Computed values

| crystal | space group | method | remark | cell volume per atom [Å^3/atom] | expt. |
|---|---|---|---|---|---|
| K2Sb2HfS6 | P-3, trigonal | MACE-MPA-0 (machine-learned potential) | - | 28.0 | - |
| Co2B (dicobalt boride) | I4/mcm, tetragonal | PBEsol | - | 8.4 | volume = 8.85 Å³/atom (diffraction) |
| hcp terbium | P6_3/mmc, hexagonal | MACE-MPA-0 (machine-learned potential) | not the ground state | 32.1 | volume = 31.97 Å³/atom (diffraction) |
| Ti4TaNbMoAl9 | Pmmm, orthorhombic | LDA | - | 15.3 | - |
| SnSe2 | I-42d | r2SCAN | - | 32.5 | SnSe2 (P-3m1): volume = 25.74 Å³/atom (diffraction) |
| La2YNbO7 | Ama2 | PBE | - | 14.5 | - |
| Cd2HgS2Te | P3m1, trigonal | r2SCAN | - | 28.8 | - |
| In2Ga2As3P | Fmm2 | PET-OMat-S (machine-learned potential) | - | 25.8 | - |
| pyrite-type platinum diantimonide | - | PBE | - | 23.4 | volume = 22.28 Å³/atom (diffraction) |
| GeSiO4 | C222_1, orthorhombic | MACE-MPA-0 (machine-learned potential) | - | 15.7 | - |
| ZrO2 | P42/nmc | LDA | - | 10.8 | volume = 11.13 Å³/atom (diffraction) |
| Hf2Ge3SiN8 | Pm | PBE | - | 13.8 | - |
| V2FePd | P4/mmm | PBE | - | 13.0 | - |
| 3C-silicon carbide | F-43m, cubic | PBEsol | - | 10.4 | volume = 10.35 Å³/atom (diffraction) |
| Ta3Nb2Si4C | Imm2, orthorhombic | optB88-vdW | - | 15.9 | - |
| Zr2CoNi3Si4 | C222, orthorhombic | SevenNet-l3i5 (machine-learned potential) | - | 13.8 | - |
| LaYAl6 | P-6m2 | PBE | - | 21.1 | - |
| NaRhO2 | R-3m | PBE | - | 11.2 | volume = 10.75 Å³/atom (diffraction) |
| SnGe | P6_3/mmc, hexagonal | PBE | - | 25.0 | - |
| ScZr2TaO8 | I-4, tetragonal | SevenNet-l3i5+D3(BJ) (machine-learned potential) | - | 11.2 | - |
| ScGaF6 | R-3, rhombohedral | PW91 | - | 14.7 | - |
| In4As3P | P-43m, cubic | r2SCAN | - | 27.8 | - |
| Sn2GeSeTe2 | P21/m | SevenNet-0 (machine-learned potential) | - | 30.1 | - |
| TaNbN2 | Imm2, orthorhombic | PET-OMat-S (machine-learned potential) | - | 11.0 | - |
| GeSi3 | R-3 | RPBE | - | 19.4 | - |
| NaLiCl2 | P4/mmm | PET-MAD-S 1.6+D3(BJ) (machine-learned potential) | - | 19.1 | - |
| FeCoPtNi | Pmm2, orthorhombic | EAM (force field) | - | 11.7 | - |
| Mg2Sc2AlGaO8 | Pm, monoclinic | PBEsol | - | 11.0 | - |
| TaGeSi | P3_212, trigonal | PBE | - | 15.5 | - |
| Bi2O2S (bismuth oxysulfide) | I4/mmm, tetragonal | PBEsol | - | 17.4 | - |
| SrTiO3 (strontium titanate) | P4mm, tetragonal | PBEsol | - | 11.8 | SrTiO3 (Pm-3m): volume = 11.91 Å³/atom (diffraction) |
| L12 MnNi3 | Pm-3m | PBE | - | 11.3 | volume = 11.60 Å³/atom (diffraction) |